Calculated properties

hexagonal cadmium(II) telluride
functional: HSE06
calculated band gap: 1.61 eV
expt.: CdTe (P63mc): band gap 1.47 eV (film, UV-Vis absorption)

NbVO4 (P212121, orthorhombic)
functional: HSE06+D3
calculated band gap: 1.79 eV